| crystal | symmetry | case | method | remark | result | lab value |
|---|---|---|---|---|---|---|
| Rb2CaBr4 | C2/m | Te substituting for Br (next to 2 Ca), 1 in 20 | HSE | doubtful: two programs disagree under PBEsol | largest spin moment on one atom 0.652 μB | - |
| molybdenum iron sulfide Mo3FeS4 | P-1 | - | r²SCAN | - | largest spin moment on one atom 3.368 μB | - |
| nickel molybdenum oxide Ni2Mo3O8 | P63mc | - | PBEsol+SOC | - | largest spin moment on one atom 1.496 μB; largest orbital moment on one atom, in size 0.199 μB | ordered moment = 1.1 μB (hexagonal, polar honeycomb M2Mo3O8 type, single crystal, for Ni, 2 K, single-crystal neutron diffraction) |
| Cs3SO4F | P-43m | Se substituting for F, 1 in 4 | r2SCAN+D4 | doubtful: differences from other cells or methods may come from unequal k-meshes, smearings or other settings | largest spin moment on one atom 0.772 μB | - |
| HNiOCl | P63mc | (11-20) surface, 5.0 Å film | HSE | - | largest spin moment on one atom 1.732 μB | - |
| FePd2O6 | P-31m | sheet, 3 layers | LDA+U | - | largest spin moment on one atom 2.005 μB | - |
| MnSe2O5 (001) | C2/c | thickness t = 12.7 Å | HSE | - | largest spin moment on one atom 4.463 μB | - |
| potassium nickel bromide K2NiBr5 | I4mm | - | GGA-PBEsol | - | largest spin moment on one atom 0.651 μB | - |